We ran HSE06 on Cr2TiO4 in C2/c and found that its theoretical max. energy gap near E_F is 2.938 eV, its theoretical highest occupied to lowest unoccupied eigenvalue gap is 2.938 eV and its maximum atom-resolved spin moment is 3.169 Bohr magnetons.
We ran B3LYP on a neutral V_Y center (site 1 of 3) in ordered Y3Sc0.5Al0.5N4 in R-3m (48-atom cell) (remark: doubtful: the moment doesn't fit the electron count, so bands are partly filled on this k-mesh) and found that its theoretical max. energy gap near E_F is 1.364 eV, its theoretical highest occupied to lowest unoccupied eigenvalue gap is 0.000 eV, its net spin magnetic moment per cell is 2.5 Bohr magnetons and its maximum atom-resolved spin moment is 0.429 Bohr magnetons.
We ran B3LYP on MnB2GeO6 in R-3 and found that its theoretical max. energy gap near E_F is 4.963 eV, its theoretical highest occupied to lowest unoccupied eigenvalue gap is 4.963 eV and its maximum atom-resolved spin moment is 4.511 Bohr magnetons.
When a neutral V_In center (site 1 of 2) in indium sulfide In2S3 in Fddd (40-atom cell) is calculated with r2SCAN+D4, the theoretical max. energy gap near E_F is 0.568 eV and the theoretical highest occupied to lowest unoccupied eigenvalue gap is 0.151 eV. When undoped In2S3 (β, I41/amd) is measured, the band gap is 2.0 eV.
When a neutral Rb_i center in rubidium scandium telluride RbScTe2 in R3m (28-atom cell) is calculated with HSE06, the theoretical max. energy gap near E_F is 1.728 eV and the theoretical highest occupied to lowest unoccupied eigenvalue gap is 0.000 eV.
When a neutral Cu_i center in ordered Ba0.5Sr0.5Ga2O4 in P-31m (42-atom cell) is calculated with HSE06, the theoretical max. energy gap near E_F is 3.183 eV and the theoretical highest occupied to lowest unoccupied eigenvalue gap is 0.000 eV.
We ran DD-r2SCANH on S substituting for O (4-fold site) in Sr2SnO4 in Cmce (1 in 16) and found that its theoretical max. energy gap near E_F is 4.864 eV and its theoretical highest occupied to lowest unoccupied eigenvalue gap is 4.864 eV. When undoped Sr2SnO4 (Cmce) is measured, the optical gap is 4.6 eV (roughly, at an unstated temperature, by optical absorption).
We ran DD-r2SCANH on a S_O center (next to 3 Ca and 3 Mg) in calcium magnesium oxide Ca2MgO3 in P-3m1 (1 in 12) and found that its theoretical max. energy gap near E_F is 6.640 eV and its theoretical highest occupied to lowest unoccupied eigenvalue gap is 6.640 eV.
We ran r2SCAN+D3(BJ) on a neutral V_Al center in ordered In0.5Al0.5BN2 in Pmm2 (32-atom cell) and found that its theoretical max. energy gap near E_F is 1.088 eV and its theoretical highest occupied to lowest unoccupied eigenvalue gap is 0.506 eV.
We ran HSE06 on a Ga_Ge center (site 4 of 5) in ordered Ge0.9375Si0.0625 in Fmm2 (1 in 30) and found that its theoretical max. energy gap near E_F is 0.662 eV and its theoretical highest occupied to lowest unoccupied eigenvalue gap is 0.000 eV.
When an As_Ga center in hexagonal GaYO3 in P63cm (1 in 6) is calculated with HSE06, the theoretical max. energy gap near E_F is 3.193 eV and the theoretical highest occupied to lowest unoccupied eigenvalue gap is 3.193 eV.
We ran HSE06 on a S_O center (3-fold site) in magnesium vanadium oxide Mg3V2O8 in R-3m (1 in 32) and found that its theoretical max. energy gap near E_F is 3.515 eV and its theoretical highest occupied to lowest unoccupied eigenvalue gap is 3.515 eV. When undoped Mg3V2O8 (Cmce) is measured, the optical gap is 3.85 eV (fundamental absorption boundary, optical absorption).